Computed values

* trigonal F6LiPuV [P-31c]: r²SCAN+U electron DOS mass m_de 33 mₑ, N_c at 300 K 4.8e+21 per cm³, energy distance to the next-lowest conduction band with the same spin orientation 0.00 eV, density of states effective mass of holes 24 mₑ, effective density of states at the valence band edge at 300 K 3e+21 per cm³, energy separation to the next valence band of the same spin 0.00 eV
* monoclinic BaCuNaO2 [P2/c]: DFT (r2SCAN) electron DOS mass m_de 0.69 mₑ, N_c at 300 K 1.4e+19 per cm³, energy difference between the first and second conduction bands 0.19 eV, effective mass of holes 3.9 mₑ, density of states effective mass of holes 15 mₑ, effective density of states at the valence band edge at 300 K 1.5e+21 per cm³
* monoclinic Bi4ErPaSr2 [P2/m]: r²SCAN+rVV10 electron DOS mass m_de 2.9 mₑ, N_c at 300 K 1.3e+20 per cm³, energy difference between the first and second conduction bands 0.01 eV, effective mass of holes 0.55 mₑ, density of states effective mass of holes 0.92 mₑ, effective density of states at the valence band edge at 300 K 2.2e+19 per cm³
* monoclinic Cs2Np2Se6Zr [C2/m]: r²SCAN+rVV10 electron DOS mass m_de 0.42 mₑ, N_c at 300 K 6.9e+18 per cm³, energy distance to the next-lowest conduction band with the same spin orientation 0.29 eV, energy separation to the opposite-spin conduction band minimum 0.27 eV, effective mass of holes 0.67 mₑ, density of states effective mass of holes 0.92 mₑ
* NaAgCoBr4 [I-4]: r²SCAN+U+rVV10 electron DOS mass m_de 14 mₑ, N_c at 300 K 1.3e+21 per cm³, energy distance to the next-lowest conduction band with the same spin orientation 0.00 eV, energy separation to the opposite-spin conduction band minimum 0.64 eV, effective mass of holes 3.3 mₑ, density of states effective mass of holes 1.8 mₑ
* triclinic C16H14Cl2N4OZn [P-1]: r²SCAN+rVV10 electron DOS mass m_de 4.9 mₑ, N_c at 300 K 2.7e+20 per cm³, energy difference between the first and second conduction bands 0.14 eV, effective mass of holes 22 mₑ, density of states effective mass of holes 10 mₑ, effective density of states at the valence band edge at 300 K 8.1e+20 per cm³
* monoclinic C13H11N [Pc]: r²SCAN+rVV10 electron DOS mass m_de 5.5 mₑ, N_c at 300 K 3.2e+20 per cm³, energy difference between the first and second conduction bands 0.00 eV, effective mass of holes 1.9 mₑ, density of states effective mass of holes 2.0 mₑ, effective density of states at the valence band edge at 300 K 7e+19 per cm³
* GeS [R3m]: r²SCAN+rVV10 electron DOS mass m_de 0.78 mₑ, N_c at 300 K 1.7e+19 per cm³, energy difference between the first and second conduction bands 0.85 eV, effective mass of holes 0.44 mₑ, density of states effective mass of holes 2.1 mₑ, effective density of states at the valence band edge at 300 K 7.4e+19 per cm³; vs experiment: GeS (orthorhombic layered, Pnma): hole mass = 1.59 m_e (along b, 77 K, ARPES)
* triclinic C16H10BrFO [P-1]: r²SCAN+rVV10 electron DOS mass m_de 9.5 mₑ, N_c at 300 K 7.3e+20 per cm³, energy difference between the first and second conduction bands 0.02 eV, effective mass of holes 9.9 mₑ, density of states effective mass of holes 10 mₑ, effective density of states at the valence band edge at 300 K 7.9e+20 per cm³
* triclinic C8H12N6O3 [P-1]: r²SCAN+rVV10 electron DOS mass m_de 5.0 mₑ, N_c at 300 K 2.8e+20 per cm³, energy difference between the first and second conduction bands 0.10 eV, effective mass of holes 14 mₑ, density of states effective mass of holes 11 mₑ, effective density of states at the valence band edge at 300 K 9.7e+20 per cm³
* orthorhombic K2O5OsSr [Immm]: DFT (r2SCAN) electron DOS mass m_de 1.7 mₑ, N_c at 300 K 5.5e+19 per cm³, energy distance to the next-lowest conduction band with the same spin orientation 0.81 eV, effective mass of holes 5.0 mₑ, density of states effective mass of holes 7.6 mₑ, effective density of states at the valence band edge at 300 K 5.3e+20 per cm³
* monoclinic CaCuO5Te [C2/c]: DFT (r2SCAN) electron DOS mass m_de 7.5 mₑ, N_c at 300 K 5.2e+20 per cm³, energy distance to the next-lowest conduction band with the same spin orientation 0.00 eV, effective mass of holes 11 mₑ, density of states effective mass of holes 14 mₑ, effective density of states at the valence band edge at 300 K 1.3e+21 per cm³
* Li4TiF7 [Imm2]: r²SCAN+U electron DOS mass m_de 13 mₑ, N_c at 300 K 1.1e+21 per cm³, energy distance to the next-lowest conduction band with the same spin orientation 0.00 eV, energy separation to the opposite-spin conduction band minimum 0.68 eV, density of states effective mass of holes 14 mₑ, effective density of states at the valence band edge at 300 K 1.3e+21 per cm³
* monoclinic BaFe2S3 [Pm]: DFT (r2SCAN) electron DOS mass m_de 14 mₑ, N_c at 300 K 1.3e+21 per cm³, energy distance to the next-lowest conduction band with the same spin orientation 0.01 eV, effective mass of holes 8.3 mₑ, density of states effective mass of holes 12 mₑ, effective density of states at the valence band edge at 300 K 9.9e+20 per cm³
* C6H10O5 [P21]: r²SCAN+rVV10 electron DOS mass m_de 11 mₑ, N_c at 300 K 8.7e+20 per cm³, energy difference between the first and second conduction bands 0.00 eV, effective mass of holes 7.8 mₑ, density of states effective mass of holes 8.8 mₑ, effective density of states at the valence band edge at 300 K 6.6e+20 per cm³
* trigonal CoF6SnZn [P312]: r²SCAN+U electron DOS mass m_de 10 mₑ, N_c at 300 K 8.4e+20 per cm³, energy distance to the next-lowest conduction band with the same spin orientation 0.32 eV, effective mass of holes 1.6 mₑ, density of states effective mass of holes 2.3 mₑ, effective density of states at the valence band edge at 300 K 8.8e+19 per cm³